| formula | symmetry | case | method | remark | result | lab value |
|---|---|---|---|---|---|---|
| Pb5Ge11 | P3m1, trigonal | same cell size and shape as Sn5Ge11 | LDA | - | D(E) averaged from about 0.4 eV below to about 0.4 eV above EF 0.152 states/eV per atom | - |
| LiF | Fm-3m | +1% biaxial strain in the (001) plane, other dimensions held | RPBE+D3 | - | static dielectric constant κ 13.9 | unstrained LiF (Fm-3m): static permittivity = 8.9 |
| Ti2Ni | Fd-3m | +2.4% uniaxial strain along [001], other dimensions held | r²SCAN | - | D(E) averaged from about 0.4 eV below to about 0.4 eV above EF 1.315 states/eV per atom | - |
| wurtzite gallium phosphide | - | - | GFN1-xTB (tight binding) | - | V/N 22.5 Å³/atom | GaP (F-43m): volume = 20.24 Å³/atom (diffraction) |
| BaSr2Hf3O9 | P4/mmm | - | PBE | - | V/N 14.3 Å³/atom | - |
| Mn2SeTe | P2/m | +1.5% uniaxial strain along [001] | r²SCAN | - | largest single-site spin moment (m_max) 4.389 Bohr magnetons; strain energy Es 1.573 meV/atom; uniaxial stress σ (positive in tension) 1.452 GPa | - |
| Zn2TeSe | P-4m2, tetragonal | +1% (100) biaxial strain | PBE | - | lattice constant c 5.999 Å; D_calc 5.222 g/cc; ⟨dNN⟩ 2.560 Å; minimum distance from Se to its nearest neighbors 2.526 Å; distance from selenium to the furthest atom in its first coordination sphere 2.540 Å; strain along the (100) plane normal -0.628 % | - |
| NbBi | I4_1md, tetragonal | - | PW91 | - | softest optical mode frequency at q = 0 (negative if unstable) 83.10 cm-1 | - |
| Sn2GeSi3N8 | Pm, monoclinic | -2% (001) biaxial strain | PBE0@PBE | - | calculated energy gap 3.94 eV | - |
| ZnCdGeSiO6 | R3, rhombohedral | - | PBEsol | - | average electron effective mass 0.25 m0 | - |
| Sc2MnNiO6 | P2_1/c, monoclinic | - | PBE+U | - | V/N 10.2 Å³/atom | - |
| zinc silicon nitride | R3m, rhombohedral | +1.6% (0001) biaxial strain | PET-MAD-S 1.6+D3(BJ) (machine-learned potential) | - | V/N 10.6 Å³/atom | - |
| Cd2ZnS3 | C2 | +2% biaxial strain in the (001) plane, other dimensions held | Stillinger-Weber (force field) | - | strain energy Es 8.610 meV/atom; average in-plane stress (σxx + σyy)/2 (tensile > 0) 2.921 GPa | - |
| indium monosulfide | - | atomically thin sheet, +4.5% uniaxial strain along the shortest lattice vector, other dimensions fixed | HSE06@PBE | - | calculated Eg^dir 2.399 eV | - |
| CaCo2Zn9 | P6/mmm, hexagonal | -2.4% (0001) biaxial strain | PBEsol | - | strain energy Es 7.985 meV/atom; average in-plane stress (σxx + σyy)/2 (tensile > 0) -3.301 GPa | - |
| aluminum tantalate | I4_1md, tetragonal | - | MACE-MPA-0 (machine-learned potential) | - | formation energy -3.07 eV per atom | - |
| EuY2Pt3Ge3 | Imm2, orthorhombic | - | PBE+U | - | net magnetization 0.78 μB/atom | - |
| Ge3Si7 | Cm, monoclinic | - | PBE | - | cell parameter a 20.41 Å; b 3.931 Å; lattice constant c 5.551 Å; D_calc 3.211 g/cc; ⟨dNN⟩ 2.388 Å; lattice parameter β (conventional cell) 105.8 degrees | - |
| AgCu3O2 | Cmce, orthorhombic | biaxially strained by +2% in the (001) plane, cell otherwise fixed | PBE | - | hole effective mass (harmonic mean over directions) 0.556 m0 | - |
| InGaO3 | R-3, rhombohedral | - | PET-OMat-S (machine-learned potential) | - | V/N 11.6 Å³/atom | InGaO3 (P63/mmc): volume = 11.42 Å³/atom (diffraction) |
| HfTi4Se10 | P-3m1, trigonal | -1.2% (0001) biaxial strain | PBE+D3(BJ) | - | V/N 20.8 Å³/atom | - |
| rock-salt KBr | Fm-3m | - | SevenNet-0+D3(BJ) (machine-learned potential) | - | Voigt–Reuss–Hill shear modulus 9.76 GPa; Young's modulus (Voigt–Reuss–Hill average) 24.32 GPa; C11 40.87 GPa; C12 3.49 GPa; C44 6.12 GPa; Poisson's ratio (Hill) 0.246 | shear modulus = 8 GPa (polycrystal, 97% dense), Young's modulus = 26.9 GPa (cubic, single crystal), C11 = 34.5 GPa (NaCl type, single crystal, 298 K), C12 = 5.8 GPa (cubic, single crystal, 298 K), C44 = 5.05 GPa (adiabatic), Poisson's ratio = 0.3 (rocksalt) |
| Sn3GeO8 | C2/m, monoclinic | uniaxial [010] strain of -0.8% | PBEsol | - | V/N 11.5 Å³/atom | - |
| TiPtSi | F-43m, cubic | -1.6% (001) biaxial strain | PBE0 | - | calculated energy gap 2.26 eV | - |
| Ga2PSb | R3m, rhombohedral | under 8 GPa pressure | PET-MAD-S 1.6 (machine-learned potential) | without LO-TO splitting | highest Γ-point phonon frequency 393 cm-1 | - |
| HfNb2VO8 | Cmmm | - | PBEsol | - | V/N 11.4 Å³/atom | - |
| InAlSb2 | P-4m2, tetragonal | -0.75% (001) biaxial strain | PBEsol | - | softest optical mode frequency at q = 0 (negative if unstable) 46.12 cm-1 | - |
| CrMoO6 | P4mm, tetragonal | - | PBE | doubtful | lattice constant c 4.691 Å | - |
| 15R-silicon carbide | - | -0.5% (0001) biaxial strain | MEAM (force field) | - | strain energy Es 0.970 meV/atom; average in-plane stress (σxx + σyy)/2 (tensile > 0) -3.012 GPa | - |
| Sr2TiNbO6 | P4/mmm, tetragonal | +1.6% (110) biaxial strain | WC | - | V/N 12.8 Å³/atom | - |
| AlBN2 | P3m1, trigonal | - | PBEsol | - | static dielectric constant κ 10.3 | - |
| Hg4SeTe3 | R3m, rhombohedral | - | AM05 | - | formation energy -0.18 eV per atom | - |